DFT results

Ba3Sb2O [Pbam] by r²SCAN+rVV10 → V/N 33.5 A^3/atom [measured: volume 33.35 Å³/atom (293 K, diffraction)]
HfSnO3 [Pbam] by HSE06 → calculated smallest direct gap 3.34 eV, mass density 8.12 g/cc, decomposition energy (negative if stable) 170 meV/atom
Ta2MoIr [P42/mmc] by r²SCAN → heat of formation -0.38 eV atom⁻¹
HfCl4 [P2/c] by r²SCAN → heat of formation -2.11 eV atom⁻¹ [measured: formation enthalpy -237 kcal/mol (298 K)]
Sc2(SeO3)(SeO4)(TeO3) [P21/c] by r²SCAN+rVV10 → magnetic moment 0.00 μ_B/atom
CaGeO3 [I41/a] by G0W0 with the Bethe-Salpeter equation (from r²SCAN) (remark: estimated for the indirect exciton, with the direct one at 5.26 eV) → calculated optical band gap (G0W0-BSE) 5.16 eV
Au7Hg [Fm-3m], (211) surface by GGA-PBEsol → E_surf 0.99 J/m²
Pd13Te2 [P-1], (010) surface by r²SCAN → E_surf 1.09 J/m²